First-principles data

θ-aluminum oxide (100) surface (space group C2/m), slab thickness = 17.3 Å by HSE06@PBE => IP 8.20 eV
diamond cubic silicon (111) surface (space group Fd$\bar{3}$m), d$_{slab}$ = 18.9 Å, hydrogen termination by DFT (PBE) => IP 4.73 eV
ordered HfS$_{1.5}$Se$_{0.5}$ (space group Cm), 2D form, 3-layer-thick film by r2SCAN+D3(BJ)+SOC => IP 6.26 eV
ordered GaTe$_{0.5}$Se$_{0.5}$ (space group R3m), 2D form, thickness 1 layer by SCAN (remark: doubtful) => IP 5.24 eV
alpha-germanium monoselenide (space group Pnma), 2D form, 4-layer-thick film by HSE06@PBE => IP 4.83 eV; vs observed: GeSe (orthorhombic layered, Pnma): ionisation energy = 5.48 eV (XPS)
ordered Hf$_{0.5}$Zr$_{0.5}$O$_{2}$ (010) surface (space group Pc), slab thickness = 10.5 Å by hybrid DFT (HSE06) (remark: doubtful: the cells may differ in a second way, such as a distortion that only some of them made, so their differences needn't come from the stated change) => IP 8.26 eV
ordered In$_{0.5}$Al$_{0.5}$N (11$\bar{2}$0) surface (space group P3m1), slab thickness = 9.9 Å by HSE06@PBE => IP 6.08 eV
Sc2Te3, sheet by DFT (PBEsol) => IP 5.21 eV